First-principles data

PbSbO2I in Cmcm, (100) surface, 11.5 Å film by HSE06 => computed band gap 2.37 eV [experiment: bulk PbSbO2I (alloy, I4/mmm): band gap = 2.48 eV (UV/Vis diffuse reflectance)]
monoclinic cadmium mercury zinc selenide (CdHgZnSe3) in Cm, (010)-oriented surface, 8.4 Å slab by SCAN+rVV10 (remark: doubtful: it includes the strain energy of another functional's geometry) => surface energy 0.37 J/m2
trigonal Ti2CN in P3m1, vanadium substituting for titanium (site 6 of 6), 1 out of 24 by r²SCAN => lattice constant a 3.024 Å, lattice constant c 14.83 Å, mean distance from the doped site to its 6 nearest neighbours 2.131 Å, change in volume per atom -0.148 %
tetragonal strontium platinum palladium phosphide (Sr2Pt2Pd2P3) in I-4m2, (100)-oriented surface, 6.3 Å slab by HSE06 (remark: doubtful: it includes the strain energy of another functional's geometry) => surface energy 1.17 J/m2
tetragonal strontium calcium magnesium germanide (SrCaMg8Ge6) in I4/mmm by revTPSS (remark: doubtful: it includes the strain energy of another functional's geometry) => formation energy -0.41 eV/atom
V6CrGa in Pm-3, Si substituting for Ga, 1 in 4 by TM => density of states within about 0.4 eV of the Fermi level 1.052 states/eV per atom
ThSi2-type YSi2 in I41/amd by OFR2 => density of states within about 0.4 eV of the Fermi level 0.433 states/eV per atom
monoclinic BaNiSiGe in Pm by HSE06 => computed band gap 0.00 eV
B20 MnSi in P213, (001) surface, 8.9 Å film by r²SCAN (remark: doubtful: it includes the strain energy of another functional's geometry) => surface energy 1.83 J/m2
cubic magnesium vanadium oxide (Mg3VO4) in Pm-3m, Mo_V, 1 out of 4 by r²SCAN => computed widest gap near the Fermi level 0.329 eV, computed gap between filled and empty levels 0.000 eV
tetragonal Zr4AuIn3 intermetallic in P4/mmm by PET-OMAD-S (machine-learned potential) => volume 20.6 Å³/atom
Ag3Cd2BiO6 in C2/m by PBEsol (remark: doubtful: the average over energy may be far from the value at the Fermi level itself, and can even change the other way) => density of states within about 0.4 eV of the Fermi level 0.246 states/eV per atom
Ti4N in Pm-3m by PBEsol => bulk modulus 171 GPa
tetragonal Ti4CuAl intermetallic in P4/mmm by PBEsol => density of states within about 0.4 eV of the Fermi level 0.969 states/eV per atom
AgCu4F8 in C2/m by r²SCAN => largest spin moment on one atom 0.625 μB
rhombohedral lithium tin bromide (LiSnBr3) in R3c, (11-20)-oriented surface, 7.2 Å slab by GW (G0W0 from r²SCAN) => computed band gap 5.35 eV
monoclinic vanadium tin sulfide (VSnS4) in C2/m, two-dimensional crystal, 1-layer by rVV10 => formation energy -0.56 eV/atom
(101)-oriented rutile molybdenum(IV) oxide surface in P4_2/mnm, 7.8 Å slab by PBEsol (remark: doubtful) => surface energy 0.71 J/m2
monoclinic strontium manganese fluoride (SrMn2F6) in C2/m by HSEsol (remark: not the ground state) => largest spin moment on one atom 4.405 μB
tetragonal cesium potassium palladium hydride (CsKPdH4) in I-4m2, (100)-oriented surface, 15.2 Å slab by PET-MAD-S 1.6 (machine-learned potential) => surface energy 0.17 J/m2
Nb6WAl in Pm-3, neutral Nb-on-W antisite, 32-atom cell by PBEsol => density of states within about 0.4 eV of the Fermi level 0.858 states/eV per atom
monoclinic tin mercury selenide (Sn5HgSe6) in C2/m by PBEsol => shortest distance between two atoms 2.937 Å
Hf8C3N2 in C2/m, neutral Hf vacancy (next to 3 C and 1 N), 26-atom cell, from the pure elements by PET-OMAD-S (machine-learned potential) => formation energy 4.96 eV
monoclinic LiCO2 in P2_1/c, Si_C, x_Si = 6.25% by PBEsol => lattice constant a 4.201 Å, lattice constant b 4.625 Å, lattice constant c 9.969 Å, mean distance from the doped site to its 2 nearest neighbours 1.552 Å, change in volume per atom 2.947 %
In8SeS3 in Cm by HSE06 => formation energy -0.32 eV/atom
YNi2Sb2, (100) film, about 9 Å thick (on the ordered crystal's own axes), with Pd for the outermost Ni by PBEsol => work function 4.35 eV
orthorhombic TiAu2Zn2 intermetallic in Cmcm, (110)-oriented surface, 8.2 Å slab by PBEsol => density of states within about 0.2 eV of the Fermi level 0.713 states/eV per atom
PtPd3Bi8 in R-3, (0001) surface, 7.8 Å film by PBEsol => surface energy 0.76 J/m2
trigonal potassium niobium bismuth oxide (K3Nb2BiO9) in P-3m1 by r²SCAN => lattice constant a 5.726 Å, lattice constant c 7.018 Å
monoclinic silver aluminum telluride (Ag2AlTe3) in Cc, Sb_Te (site 3 of 3), 1 out of 18 by PBEsol (remark: doubtful: the cells may differ in a second way, such as a distortion that only some of them made, so their differences needn't come from the stated change) => density of states within about 0.4 eV of the Fermi level 0.296 states/eV per atom
monoclinic cobalt nickel silver antimonide (CoNiAgSb4) in C2/m by LDA => computed band gap 0.00 eV
Zn2SnSiAs4 in I-42m by PET-OMat-S (machine-learned potential) => bulk modulus 59 GPa